PET-OMat (a learned potential that was trained on PBE), at its own relaxed structure and not DFT's predicts that antifluorite potassium sulphide has a formation energy of -1.1 eV/atom. In experiments on it, the formation enthalpy is -91 kcal/mol (298 K).

PBE+D3 gives Rh2FeSn (space group I4/mmm) a net magnetization of 1.0 μB/atom. Experiment gives Rh2FeSn (I4/mmm) a saturation moment per atom of 0.925 μB (tetragonally distorted Heusler, 4.2 K).

r²SCANh predicts that C14 YOs2 has a volume per atom of 18 Å³ per atom.

vdW-DF3-opt2 gives Cu2MgSiS4 (space group Pmn2_1) a lattice parameter a of 7.554 angstrom, a b of 6.407 angstrom and a c-axis lattice parameter of 6.185 angstrom. Experiment gives it a = 7.563, b = 6.448, c = 6.179 Å (single crystal, single-crystal X-ray diffraction, on the paper's own axes).

AM05 gives CeCo3B2 (space group P6/mmm) a net magnetization of 0.0 μB/atom.

r²SCAN+rVV10 gives chalcopyrite silver indium selenide a formation energy of -0.5 eV/atom. Measurements on it find a formation enthalpy of -241.8 kJ/mol.

r²SCAN+rVV10 gives chalcopyrite CuAlS2 (space group I-42d) a lattice parameter a of 5.277 angstrom and a c-axis lattice parameter of 10.448 angstrom. Experimentally, CuAlS2 (I-42d) has a = 5.31, c = 10.42 Å (experimental value quoted from Hahn et al.).

r²SCAN+D4 predicts that tetragonal triuranium silicide has a m_spin(U) of 0.52 μB.

RPA predicts that cotunnite-type lead(II) bromide (geometry optimized at the r²SCAN+rVV10 level) has an atomization energy per atom of 2.82 eV/atom. Experimentally, it has a cohesive energy of 167.6 kcal/mol (298 K).

SCAN gives Ba2YCu3O7 (space group Pmmm) a m_spin(Cu) of 0.49 μB.

PBE predicts that pyrope (Mg3Al2Si3O12) (remark: without LO-TO splitting) has an ω_max(Γ) of 1018 1/cm.

revPBE+D3 predicts that Cs2CdGe3Se8 (space group P2_12_12_1) has a lattice parameter a of 7.699 angstrom, a b of 12.380 angstrom and a c-axis lattice parameter of 17.797 angstrom. Experimentally, it has a = 7.705, b = 12.682, c = 17.821 Å (293 K, diffraction, on the paper's own axes).

r²SCAN+D3 predicts that Ce6Si4S17 (space group P-1) has a net magnetization of 0.1 μB/atom.

r²SCAN+rVV10 gives AgVO2(IO3)2 (space group Pccn) a lattice parameter a of 10.666 angstrom, a b of 17.153 angstrom and a c-axis lattice parameter of 14.080 angstrom.

revTPSS predicts that Ti3O5(OH)2 (hydrogen trititanate) (space group C2/m) has a formation energy of -2.5 eV/atom.

SCAN predicts that V6O13 (hexavanadium tridecaoxide) (space group C2/m) has a formation energy of -2.6 eV/atom. As measured, it has a formation enthalpy of -1062 kcal/mol (298 K).